First-principles data

Cs2PaNp3O12 (cesium protactinium neptunium oxide) (P-1, #2) by HSE06 => calculated direct gap Eg^dir 3.14 eV
As2SeS2 (P21/c, #14) by HSE06 => calculated direct gap Eg^dir 1.92 eV, bandgap calculated with spin–orbit coupling (SOC) 1.79 eV [experiment: As2SeS2 (amorphous): optical gap 1.79 eV (298 K, glass; edge at 15% transmission, 0.178 cm thick (absorption about 8 cm-1), optical transmission)]
LaZnInSe3 (lanthanum zinc indium selenide) (P21/m, #11) by HSE06 => calculated direct gap Eg^dir 2.20 eV, bandgap calculated with spin–orbit coupling (SOC) 2.01 eV
BaLa2CrO5 (Immm) by r²SCAN+U => calculated direct gap Eg^dir 0.23 eV
Li5SbS3I2 (Pnnm) by HSE06 => calculated direct gap Eg^dir 3.41 eV, bandgap calculated with spin–orbit coupling (SOC) 3.37 eV, calculated minimum direct band gap with spin-orbit coupling 3.37 eV
Bi2LaO4At (P4/mmm, #123) by HSE06 => calculated direct gap Eg^dir 1.68 eV, bandgap calculated with spin–orbit coupling (SOC) 0.51 eV, calculated minimum direct band gap with spin-orbit coupling 0.51 eV
ThO2 (thorium oxide) (Pnma, #62) by r2SCAN => calculated direct gap Eg^dir 4.02 eV, bandgap calculated with spin–orbit coupling (SOC) 3.99 eV [experiment: ThO2 (fluorite (cubic), Fm-3m): band gap 5.4 eV (single crystal, spectroscopic ellipsometry)]
Ba3GdLuS6 (R-3c) by HSE06 => calculated direct gap Eg^dir 3.09 eV
Cs2HfMo3O12 (cesium hafnium molybdenum oxide) (C2/c, #15) by HSE06 => calculated direct gap Eg^dir 5.31 eV, bandgap calculated with spin–orbit coupling (SOC) 5.27 eV, calculated minimum direct band gap with spin-orbit coupling 5.30 eV
K2Fe2O7B2 (P321, #150) by HSE06 => calculated direct gap Eg^dir 4.53 eV
KTi2Cl6 (C2/m) by HSE06 => calculated direct gap Eg^dir 0.98 eV
CaVO5As (P21, #4) by r2SCAN => calculated direct gap Eg^dir 0.34 eV
(H3O)2GeF6·2H2O (P21/c) by r²SCAN+rVV10 => calculated direct gap Eg^dir 6.47 eV
CsNiC2N2Br (I4/mmm, #139) by HSE06 => calculated direct gap Eg^dir 3.86 eV
Ca2HfSe4 (Pbam) by HSE06 => calculated direct gap Eg^dir 1.75 eV, bandgap calculated with spin–orbit coupling (SOC) 1.67 eV, calculated minimum direct band gap with spin-orbit coupling 1.67 eV
TlH2PO4 (P21/c) by HSE06 => calculated direct gap Eg^dir 5.56 eV, bandgap calculated with spin–orbit coupling (SOC) 5.28 eV, calculated minimum direct band gap with spin-orbit coupling 5.32 eV
Ra2BiAmO6 (radium bismuth americium oxide) (C2/m, #12) by HSE06 => calculated direct gap Eg^dir 1.47 eV
SiSe2 (I4/mcm, #140) by HSE06 => calculated direct gap Eg^dir 2.51 eV, bandgap calculated with spin–orbit coupling (SOC) 2.51 eV [experiment: SiSe2 (phase not stated): band gap 2.4 eV]
Ruddlesden-Popper TiSr2O4 (I4/mmm, #139) by HSE06 => calculated direct gap Eg^dir 3.71 eV, bandgap calculated with spin–orbit coupling (SOC) 3.52 eV [experiment: band gap 3.5 eV (powder, UV-Vis against BaSO4)]
NaBi2RhO6 (R3) by HSE06 => calculated direct gap Eg^dir 1.17 eV, bandgap calculated with spin–orbit coupling (SOC) 1.03 eV, calculated minimum direct band gap with spin-orbit coupling 1.10 eV
Pb4SnF10 (lead tin fluoride) (R-3m, #166) by HSE06 => calculated direct gap Eg^dir 4.66 eV, bandgap calculated with spin–orbit coupling (SOC) 4.20 eV, calculated minimum direct band gap with spin-orbit coupling 4.34 eV
γ-WBi2O6 by HSE06 => calculated direct gap Eg^dir 3.37 eV, bandgap calculated with spin–orbit coupling (SOC) 3.35 eV, calculated minimum direct band gap with spin-orbit coupling 3.35 eV
BaRu2O8 (C2/m) by HSE06 => calculated direct gap Eg^dir 1.08 eV
Rb4Fe3F12 (rubidium iron fluoride) (C2/m, #12) by HSE06 => calculated direct gap Eg^dir 4.30 eV